Calculated properties

According to HSEsol, Pb3SnTe4 (R3m, no. 160) has a computed smallest direct gap of 0.223 eV. At the MACE-MPA-0+D3(BJ) (machine-learned potential) level, HfO9Pb3Ti2 (Cmmm, no. 65) (at 4 GPa) shows a volume of 12.7 Å³/atom. At the rigid-ion Morse (force field) level, perovskite CaO3Ti (Pnma, no. 62) (+0.5% uniaxial strain along [001]) shows a volume of 11.3 Å³/atom. In experiments on unstrained CaO3Ti (Pnma), the volume is 11.17 Å³/atom (298 K, diffraction). At the PBEsol level, BaCaNbO6Zr (F-43m, no. 216) (on the lattice of BaSrZrNbO6) shows a computed band gap of 0.00 eV. According to r2SCAN, O6PbSrTiZr (Pmm2, no. 25) (remark: doubtful: it includes the strain energy of another functional's geometry) has a formation energy of -3.10 eV/atom. According to r2SCAN, Ru2TaTi (P4/mmm, no. 123) (at 4 GPa) has a lowest optical phonon at the zone centre (negative if imaginary) of 136.1 cm⁻¹. According to HSE06@PBE, AlGaIn2O6 (Cm, no. 8) has a computed band gap of 2.99 eV. According to PET-OMat-S (machine-learned potential), Cd3Mg2Se4Te (Cm, no. 8) has a lowest optical phonon at the zone centre (negative if imaginary) of 39.22 cm⁻¹. At the r2SCAN level, CsH6KO6Sn (R3, no. 146) (+1% biaxial strain in the (0001) plane) (remark: doubtful) shows a hole mass (harmonic mean over directions) of 4.129 m_e. At the GFN1-xTB (tight binding) level, willemite-II Si3N4 (I-43d) (+3% biaxial strain in the (001) plane) shows a volume of 10.7 Å³/atom. As measured, unstrained Si3N4 (P63/m) has a volume of 10.39 Å³/atom (150 K, diffraction). According to PBE+D3(BJ), Mo2NbS3Se3 (P3m1, no. 156) has a lattice constant a of 3.267 Å, a lattice constant c of 18.16 Å, a density of 6.113 g/cm³ and a mean distance to the nearest neighbour of 2.463 Å. At the PBEsol level, HfMn2O6Ti (R3, no. 146) shows an electron effective mass of 2.12 m_e.